formula; symmetry; system; measured; method; remark; result
orthorhombic SiGe; Ama2; +1.6% uniaxial strain along [100], other dimensions held; -; DFT-LDA; -; lowest optical phonon at the zone centre (negative if imaginary) 73.68 cm⁻¹
rutile niobium dioxide; P4₂/mnm; -; NbO2 (I41/a): volume = 11.68 Å³/atom (diffraction); DFT (PBE); -; volume 12.3 Å³/atom
monoclinic SnGeSSe; Pm; -2% biaxial strain in the (001) plane; -; HSE06@PBE; -; calculated band gap 0.76 eV
monoclinic SnGe₃Se₄; Pm; -1.5% uniaxial strain along [010]; -; rev-vdW-DF2; -; "energy relative to the unstrained cell 0.923 meV/atom; uniaxial stress, positive in tension -0.756 GPa"
SnGe; P63/mmc; -; -; PW91; -; calculated band gap 0.00 eV
In2Ga2AlP5; R3m; -1.2% biaxial strain in the (0001) plane; -; r2SCAN meta-GGA; -; strain normal to the (0001) plane 0.610 %
tetradymite-type Bi₂Se₂Te; -; -0.8% uniaxial strain along [11-20]; unstrained Bi2Se2Te (R-3m): volume = 29.43 Å³/atom (diffraction); DFT-LDA; -; volume 29.0 Å³/atom
HP3-silicon disulfide; -; -; -; HSE06@PBE; -; calculated smallest direct gap 3.926 eV
Ta3Si5; P4/mmm; at 15 GPa; -; PW91; -; density of states within about 0.2 eV of the Fermi level 0.731 states/eV per atom
monoclinic Nb₃MoS₈; Cm; +2.4% biaxial strain in the (100) plane; -; PBE+D3(BJ); -; volume 18.8 Å³/atom
tetragonal Li₂Pb₅; P4/mbm; -; -; PET-OMAD-S (machine-learned potential); -; volume 26.7 Å³/atom
layered alpha-lithium aluminum oxide; -; +1.2% biaxial strain in the (0001) plane; unstrained LiAlO2 (α, R-3m): a = 2.799, c = 14.18 Å, density = 3.41 g/cm³; DFT (PBEsol); -; "lattice constant a 2.837 Å; lattice constant c 14.14 Å; density 3.331 g/cm³; mean distance to the nearest neighbour 1.975 Å; shortest distance from O to its first shell of neighbours 1.927 Å; longest distance from O to its first shell of neighbours 2.117 Å"
B35 iron germanide; -; +1.2% shear strain between [0001] and [1-100]; unstrained FeGe (P6/mmm): ordered moment = 1.7 μB (for Fe, roughly); DFT (PBEsol); -; "density of states within about 0.2 eV of the Fermi level 0.769 states/eV per atom; spin polarisation near the Fermi level -56.49 %; largest spin moment on one atom 1.347 μB; energy relative to the unstrained cell 0.478 meV/atom; shear stress 0.917 GPa"
tetragonal germania; -; -; volume = 9.20 Å³/atom (diffraction); PET-OMat-S (machine-learned potential); -; volume 9.8 Å³/atom
cubic tetrairon nitride (Fe₄N); Pm3̄m; -; Young's modulus = 159 GPa (powder, nanoindentation); SevenNet-l3i5 (machine-learned potential); -; "shear modulus (Hill average) 54.90 GPa; Young's modulus (Hill average) 159.4 GPa; elastic constant C11 649.9 GPa; elastic constant C12 498.9 GPa; elastic constant C44 44.27 GPa"
rhombohedral PbHgTe₂; R3̄m; -; -; vdW-DF-cx; -; calculated band gap 0.00 eV
orthorhombic chromium arsenate (CrAsO₄); Cmcm; -; -; SCAN; not the ground state; net moment 0.50 μB/atom
reidite (ZrSiO4); I41/a; +2% biaxial strain in the (100) plane; unstrained ZrSiO4 (I41/a): volume = 9.81 Å³/atom (diffraction); rigid-ion Morse (force field); -; volume 10.2 Å³/atom
rhombohedral LiNb₂AgO₆; R32; -; -; DFT (PBEsol); -; "density 5.820 g/cm³; mean distance to the nearest neighbour 2.022 Å; lattice constant a 5.333 Å; lattice constant c 13.78 Å; mean distance from the Nb site to its 6 nearest neighbours 1.987 Å"
KLaRu2O6; Amm2; +1.5% biaxial strain in the (001) plane; -; DFT (PBEsol); -; volume 12.2 Å³/atom
hexagonal nickel germanide (NiGe); P6₃/mmc; -; NiGe (Pnma): volume = 13.40 Å³/atom (diffraction); DFT-LDA; -; volume 13.2 Å³/atom
tetragonal K₃BaSe₂I; P4/mmm; on the lattice of K3BaSe2Br; -; DFT (PBEsol); without LO-TO splitting; top optical phonon 172 cm-1
cubic LiCdF₃; Pm3̄m; -; -; r2SCAN meta-GGA; -; calculated smallest direct gap 5.300 eV
tetragonal Fe₂RhCo; P4/mmm; +2.25% shear strain between [100] and [001]; -; DFT (PBE); -; net moment 2.14 μB/atom
HfSnO4; Cmmm; +2.4% biaxial strain in the (001) plane; -; DFT (PBE); -; "energy relative to the unstrained cell 13.70 meV/atom; mean in-plane stress, positive in tension 7.110 GPa"
rhombohedral Ta₂Si₃C₃Sn₂; R3m; -; -; DFT-LDA; -; volume 15.1 Å³/atom
monoclinic Sn₃PtSe₈; C2/m; +0.5% biaxial strain in the (001) plane; -; DFT-LDA; -; calculated band gap 0.34 eV
W₂Se₃Te; -; free-standing 2D crystal, +2.25% uniaxial strain in its plane, at right angles to a shortest lattice vector, other dimensions held; -; DFT (PBE); -; "mean distance to the nearest neighbour 2.587 Å; height between the outermost atoms 3.542 Å; shortest distance from W to its first shell of neighbours 2.554 Å; longest distance from W to its first shell of neighbours 2.748 Å"
monoclinic IrNi₇Si₈; Cm; -; -; PET-OMat-S (machine-learned potential); without LO-TO splitting; top optical phonon 430 cm-1
zinc-blende titanium carbide; F4̄3m; -; -; GW (G0W0 from LDA); -; calculated band gap 0.79 eV
rhombohedral TaMoC₂; R3̄m; at 6 GPa; -; PET-MAD-S 1.6 (machine-learned potential); -; volume 10.5 Å³/atom
cubic silver sulphide (Ag₂S); Fm3̄m; -; Ag2S (P21/c): band gap = 1.1 eV; PW91; -; calculated band gap 0.00 eV